First-principles data

crystal & symmetry & system & experiment & theory & remark & V/N [Å^3/atom] \\
\hline
TiNbSb & #129 & - & - & r2SCAN+SOC & - & 19 \\
YPo & Fm-3m & - & volume 30.53 Å³/atom (diffraction) & HSE06 & - & 31 \\
BeHgCuS3 & #44 & - & - & PBEsol & - & 18 \\
wurtzite cadmium sulfide & #186 & uniaxial strain ε = +0.5% along [1-100] & unstrained CdS (P63mc): volume 25.12 Å³/atom (diffraction) & mBEEF & - & 26 \\
Hf2Ni3CuGa2 & #156 & - & - & PBEsol & - & 14 \\
PtPd3Ni2Si3 & #38 & - & - & PBEsol & - & 13 \\
pyrite platinum pernitride & - & - & - & PET-MAD-S 1.6 (machine-learned potential) & - & 9 \\
NbVN & #129 & - & - & MACE-MPA-0 (machine-learned potential) & - & 12 \\
CrPt6Sn & #123 & - & - & rVV10 & - & 16 \\
YPtPdIn & #186 & - & - & MACE-MPA-0 (machine-learned potential) & - & 21 \\
Y3Sc2InN6 & #25 & - & - & HSE06 & - & 13 \\
NbSn2 & Fddd & -0.8% biaxial strain in the (001) plane & unstrained NbSn2 (Fddd): volume 22.12 Å³/atom (diffraction) & PBEsol & - & 22 \\
Fe3CoPt4 & #123 & - & - & EAM (force field) & - & 13 \\
PdFe15 & Pm-3m & - & - & MACE-MPA-0 (machine-learned potential) & - & 12 \\
Mg2Sn2SbPAs2 & P1 & - & - & HSE06 & - & 28 \\
Cd3Zn3S2Se4 & #156 & - & - & PBEsol & - & 24 \\
Pt2NiAg3 & #12 & - & - & PBEsol & - & 15 \\
Ag2HgSnSTe3 & #9 & - & - & r²SCAN & - & 31 \\
Hg3Zn5S6Te2 & #156 & uniaxial strain ε = +1% along [0001] & - & revPBE0 & - & 25 \\
strontium trisulfide & #113 & - & - & B1WC & - & 21 \\
Ag2CaSiS4 & #31 & - & - & PBEsol & - & 22 \\
CaAl2As2 & #194 & - & - & PET-OMat-S (machine-learned potential) & - & 24 \\
BaSrCo4P8 & #123 & +3% (001) biaxial strain & - & PBEsol & - & 17 \\
Hg8Ge & I4/mmm & - & - & r²SCAN & - & 25 \\
Nb7Mo & #139 & - & - & GFN1-xTB (tight binding) & - & 19 \\
HfCuPb & #62 & +1% (100) biaxial strain & - & MACE-MPA-0 (machine-learned potential) & doubtful: it relaxed to a cell whose proportions differ from the given one's by over 8% & 20 \\
Sn2SiGe2 & #8 & - & - & PET-OMAD-S (machine-learned potential) & - & 26 \\
ZrNi2Si2 & I4/mmm & +2% biaxial strain in the (100) plane & unstrained ZrNi2Si2 (I4/mmm): volume 13.61 Å³/atom (diffraction) & PBEsol & - & 14 \\
Gd2Pd6In & #164 & uniaxial strain ε = +0.75% along [0001] & - & HSE06 & - & 19 \\
HfZr2N & #36 & - & - & PBEsol & - & 17 \\
MnV4Co2Pd & #139 & - & - & PBEsol & - & 12 \\
Rh & Fm-3m & +1% biaxial strain in the (110) plane & unstrained Rh (Fm-3m): volume 13.75 Å³/atom (diffraction) & MEAM (force field) & - & 14 \\